face-centered cubic metallic lithium, +2% (111) biaxial strain
functional: PET-MAD-S 1.6 (machine-learned potential)
average volume per atom: 21.7 Å³ per atom
experimental value: unstrained Li (Fm-3m): volume 21.35 Å³/atom (diffraction)

SnGeO₄ (Cmmm), +3% (010) biaxial strain
functional: r2SCAN meta-GGA
average volume per atom: 11.3 Å³ per atom

In₄AsN₃ (P4̄3m)
functional: GFN1-xTB (tight binding)
average volume per atom: 19.4 Å³ per atom

niobium digermanide (I4/mmm), under 3 GPa pressure
functional: PW91
average volume per atom: 16.3 Å³ per atom

YInGa₂O₆ (R3)
functional: DFT-LDA
average volume per atom: 11.3 Å³ per atom

TaNbN₂ (P3m1)
functional: MACE-MPA-0 (machine-learned potential)
average volume per atom: 12.8 Å³ per atom

ZrSb₂O (Cmmm)
functional: DFT (PBEsol)
average volume per atom: 23.6 Å³ per atom

FeRhPdNi (Pmmm)
functional: DFT (PBEsol)
average volume per atom: 12.7 Å³ per atom